At the DFT (PBEsol) level, Ti3Al4 (space group C2/m) shows an electronic DOS in a window of about ±0.2 eV centered on the Fermi energy of 0.739 states/eV per atom.
At the DFT (PBEsol) level, AuCu3-type LaPd3 shows an electronic DOS in a window of about ±0.2 eV centered on the Fermi energy of 0.250 states/eV per atom and a mean Fermi velocity ⟨vF⟩ of 7.309 10⁵ m/s.
At the DFT-LDA level, Al (space group Fm-3m) shows a lattice constant a of 3.991 Å, a calculated density of 2.819 g/cm³ and an average distance from each atom to its closest neighbor of 2.822 Å. Experimentally, it has a = 4.05 Å (fcc, 298 K, X-ray diffraction) and a density of 2.7 g/cm³ (fcc).
At the MEAM (force field) level, iron (space group Fm-3m) shows a volume per atom of 11.8 Å3/atom. In experiments on it, the volume is 11.58 Å³/atom (diffraction).